Simulation summary

Formula	Symmetry	Case	Method	Remark	Result	experiment
MoSe2	-	freestanding sheet, -1.2% in-plane uniaxial strain perpendicular to the shortest lattice vector	GGA-PBE	-	calculated energy gap 1.49 eV	-
BeHg3Zn2S6	Cm	-	PET-MAD-S 1.6+D3(BJ) (machine-learned potential)	-	formation energy -0.63 eV atom⁻¹	-
I2MoP2W	P-6m2	-	WC	-	density of electronic states g(E) within roughly 0.2 eV on either side of the Fermi level 0.646 states/eV per atom	-
Mg2O4Si	P-3m1	initial space group P-3m1	rigid-ion Morse (force field)	-	cell volume per atom 10.8 A^3/atom	Mg2O4Si (Pnma): volume 10.34 Å³/atom (diffraction)
CuInSSe	Pmm2	ε = -2.25% along [100], all other strain components zero	GGA-PBEsol	without LO-TO splitting	maximum zone-center phonon frequency (no LO-TO splitting) 295 1/cm	-
AuBiS2	P3m1	under 6 GPa pressure	LDA	-	cell volume per atom 22.6 A^3/atom	-
ordered Hf0.5Zr0.5O2	I41/a	+1.5% [001] uniaxial strain	r²SCAN	-	a 5.059 angstrom; unit-cell parameter c 10.56 angstrom; density 8.204 g/cm^3; mean distance to the closest neighbouring atom 2.046 angstrom; d_min(O–first shell) 2.040 angstrom; maximum first-shell O–neighbour separation r_max 2.077 angstrom	-
CuO	P63mc	-	LDA	-	cell volume per atom 10.8 A^3/atom	CuO (C2/c): volume 10.13 Å³/atom (diffraction)